| formula | symmetry | system | theory | calculated largest spacing between adjacent energy levels near the Fermi level [eV] | calculated E$_{LUMO}$ − E$_{HOMO}$ [eV] | lab value |
|---|---|---|---|---|---|---|
| manganese phosphorus trisulfide | C2/m | neutral $\mathrm{Vac_{Mn}}$, simulation box of 30 atoms | vdW-DF | 0.505 | 0.000 | undoped MnPS3 (monoclinic, C2/m): band gap 3.0 eV |
| lithium indium oxide | I4$_1$/amd | - | PBEsol | 1.912 | 1.912 | optical gap 4.0 eV (from a Tauc plot, at an unstated temperature, by diffuse reflectance, on a powder) |
| Cu2InGaO4 | P-6m2 | - | PBE | 0.323 | 0.323 | - |
| cesium tin(IV) iodide | Fm-3m | - | LDA | 2.164 | 0.116 | - |